Simulation summary

Measurements on Sr2Cu2ZnO2Se2 (I4/mmm) find a band gap of 2.16 eV (powder, diffuse reflectance). According to r2SCAN, tetragonal Sr2Cu2ZnO2Se2 (I4/mmm, tetragonal) has a theoretical band gap Eg of 1.15 eV. At the r2SCAN level, double perovskite Sr2NdTaO6 (remark: 4f levels left out) shows a theoretical band gap Eg of 4.25 eV. According to r2SCAN, La8Cu3O16 (P1) has a theoretical band gap Eg of 0.26 eV. According to r²SCAN+rVV10, orthorhombic ordered Hg0.75Cd0.25Se (Pmn21, orthorhombic) has a theoretical band gap Eg of 0.00 eV.